DFT results

formula & space group & system & method & remark & result & experimental value \\
\hline
CdHgTe2(11-20) surface & R3m & 7.0 Å film & HSE06 hybrid DFT & - & valence band maximum below the vacuum level 5.53 eV & - \\
Fe4Ni & C2/m & - & EAM (force field) & without LO-TO splitting & ω_max(Γ) 370 cm-1 & - \\
MgAl(10-10) surface & R-3m & 7.0 Å film & GGA-PBEsol & - & specific surface energy 0.83 J/m² & - \\
ScGaO3 & R-3 & - & SCAN & - & calculated widest DOS gap near the Fermi level E_F 4.804 eV; calculated gap between the highest occupied and lowest unoccupied levels 4.804 eV & - \\
NaLiAl2Se4(100) surface & C222_1 & 9.1 Å film & HSE06@PBE & - & calculated bandgap energy 2.04 eV & - \\
monoclinic GaAlO3 & C2/m & neutral Al vacancy, 30-atom cell, from the pure elements & MACE-MPA-0 (machine-learned potential) & - & defect formation energy 12.40 eV & - \\
KTl2Li3I3Br3 & Cm & - & rev-vdW-DF2 & doubtful & electron band mass 0.53 m_0 & - \\
Ga4AlSb5(11-20) surface & R3m & 8.7 Å film & GGA-PBEsol & - & specific surface energy 0.55 J/m² & - \\
MnP-type nickel monosilicide & Pnma & - & DFT-LDA & - & DOS near E_F (about ±0.4 eV) 0.291 states/eV per atom & - \\
RbLi2Au3 & P-3m1 & - & r²SCAN+SOC & - & V/N 22.7 Å^3/atom & - \\
Mg2SiGeO6 & R3 & - & PBE0 & - & calculated bandgap energy 6.98 eV & - \\
BN (boron nitride) & P-6m2 & - & rev-vdW-DF2 & - & V/N 8.8 Å^3/atom & BN (F-43m): volume = 5.91 Å³/atom (diffraction) \\
KNa5S6 & Amm2 & Na_S (q = 0) (site 1 of 2), 36-atom cell & DFT-LDA & - & average outward movement of the atoms coordinating the defect site -1.534 Å; largest displacement of a host atom 1.535 Å & - \\
NbW2S6 & - & Bi_S (next to 1 Nb and 2 W) in a sheet, 1 in 30 & r2SCAN meta-GGA & - & lattice parameter a 3.245 Å; b lattice parameter 16.83 Å; distance between the outermost atomic planes 3.845 Å; average distance from the impurity site to the 3 nearest atoms 2.960 Å; relative variation of the area per atom -0.677 % & - \\
NbW2MoSe8 & P-6m2 & Nb_W (q = 0), 36-atom cell, from the pure elements & MACE-MPA-0 (machine-learned potential) & doubtful: it includes the strain energy of another functional's geometry & defect formation energy -1.07 eV & - \\
Sn2GeSTe2(11-20) surface & P3m1 & 6.3 Å film & HSE06 hybrid DFT & - & calculated E_g^dir 0.832 eV & - \\
Ga5PAs2Sb2 & R3m & (11-20) surface, 4.1 Å film & r2SCAN meta-GGA & - & calculated E_g^dir 1.828 eV & - \\
WMoTe4 & Pmma & - & HSE06 hybrid DFT & - & calculated widest DOS gap near the Fermi level E_F 1.210 eV; calculated gap between the highest occupied and lowest unoccupied levels 1.210 eV & - \\
Ba2AgSb(110) surface & Fm-3m & 11.8 Å film & GGA-PBE & - & electron affinity 2.70 eV & - \\
HfSiO4 (hafnium orthosilicate) & Cmmm & - & GGA-PBE & - & V/N 10.5 Å^3/atom & HfSiO4 (I41/amd): volume = 10.73 Å³/atom (diffraction) \\
CoFe & - & (001)-oriented slab, about 8 Å thick ({110} on the underlying cubic axes), with Mn for the outermost Fe & GGA-PBEsol & - & E_vac − E_F 4.82 eV & - \\
HfPtGe2(100) surface & Pmn2_1 & 5.7 Å film & r2SCAN meta-GGA & doubtful & DOS near E_F (about ±0.2 eV) 0.263 states/eV per atom & - \\
Cr2Ti2HfZrN6 & C2 & - & GGA-PBE & - & DOS near E_F (about ±0.4 eV) 0.379 states/eV per atom; degree of spin polarisation around E_F -11.66 %; largest single-site spin moment (m_max) 2.400 μB; E_mix (ref. CrTiZrN3 and CrTiHfN3, both Imm2) 0.047 meV per atom & - \\
CdIn2Se4 & P-42m & - & GGA-PBE & - & E_form -0.58 eV/atom & - \\
TiW2(11-20) surface & P-3m1 & 6.7 Å film & GGA-PBEsol & - & E_vac − E_F 4.80 eV & - \\
MnPdSi & P-62m & - & MACE-MPA-0 (machine-learned potential) & - & elastic stiffness c44 86.01 GPa; highest zone-center phonon frequency of the computed cell 338.7 cm-1; ν_VRH 0.311; isotropic aggregate V_P 5.273 km s⁻¹; polycrystalline transverse sound velocity 2.760 km s⁻¹; θ_D from elastic constants 381.4 K & - \\
Ga2AlPAs2 & P3m1 & - & PBE+D3(BJ) & - & directionally averaged hole effective mass (harmonic mean) 0.156 m_0 & - \\
hcp Sc & P63/mmc & (10-11) surface, 5.0 Å film & DFT-LDA & doubtful: it includes the strain energy of another functional's geometry & specific surface energy 1.26 J/m² & - \\
Sn2GeSi & R3m & (11-20) surface, 8.6 Å film, hydrogen-capped & GGA-PBE & - & calculated E_g^dir 1.135 eV & - \\
Ti2ReB2 & P4/mbm & Pb_Re, 1 in 6 & GGA-PBEsol & doubtful & substitutional energy 3.08 eV & - \\
SrBiO2Br & Cmcm & - & DFT-LDA & - & V/N 20.1 Å^3/atom & volume = 20.88 Å³/atom (diffraction) \\
W3MoSe7Te & Cm & neutral Se vacancy (site 3 of 7), 24-atom cell & rVV10 & - & average outward movement of the atoms coordinating the defect site -0.087 Å; largest displacement of a host atom 0.102 Å & - \\